compound & symmetry & system & method & theoretical energy band gap [eV] & experiment \\
\hline
Au$_{3}$Rb$_{3}$Sb$_{2}$ & R$\bar{3}$m, #166 & - & HSE06@PBE & 1.67 & - \\
HgCdMg$_{2}$Te$_{4}$ & Cm, #8 & under biaxial strain of +1.5% in the (001) plane & RPBE & 0.94 & - \\
BiSb$_{3}$S$_{2}$Te$_{4}$ & Cm, #8 & [100] axis strained uniaxially by +1.6% & PBE0 & 0.88 & - \\
Ni$_{2}$CaSi$_{2}$ & I4/mmm, #139 & - & DFT-PBEsol & 0.00 & - \\
wurtzite AlN & - & - & HSE06@PBE & 5.60 & band gap = 6.2 eV (wurtzite, 300 K, direct) \\
ZnLiP & F$\bar{4}$3m, #216 & - & GW (G0W0 from PBE) & 1.79 & band gap = 2.04 eV (half-Heusler) \\
HfZrO4 & P21/c & +1.12% shear strain between [001] and [010] & DFT-PBE & 3.73 & - \\
Sc$_{4}$YN$_{5}$ & R$\bar{3}$m, #166 & - & vdW-DF-cx & 0.00 & - \\
In3Ga2P3As2 & Imm2 & +1% biaxial strain in the (001) plane & r2SCAN+D3(BJ) & 0.76 & - \\
PbTeO$_{3}$ & P2$_{1}$/m, #11 & [010] axis strained uniaxially by -1% & DFT-r2SCAN & 2.81 & - \\
PbVCSn & P3m1, #156 & - & PW91 & 0.00 & - \\
β-Sn3N4 & P63/m & started as P63 & HSEsol & 1.30 & Sn3N4 (Fd-3m): band gap = 1.6 eV (powder, soft X-ray absorption and emission spectroscopy) \\